DFT (LDA) gives a sheet of TiSnS2Se2 (Cm) (1 layer) a D(EF) of 0.192 states/eV per atom.
DFT (LDA) gives the (010) surface plane of calcium hafnium silicide CaHfSi₂ (Amm2, No. 38) (8.0 Å thick) a D(EF) of 0.681 states/eV per atom.
DFT-PBEsol predicts that NbSiC₂(11-20) (R3m, No. 160) (4.8 Å thick) has a D(EF) of 0.248 states/eV per atom.
DFT-PBE gives the iron oxide FeO (P4₂/mmc, No. 131) (remark: not the ground state) a D(EF) of 0.840 states/eV per atom, a spin polarisation near the Fermi level of -72.92 % and a maximum local spin moment of 1.850 Bohr magnetons. Experiment gives FeO (Fm-3m) an ordered moment of 4.03 μB (for Fe, for the composition Fe₀.₉₉O, at 8 K, by neutron diffraction, on a powder).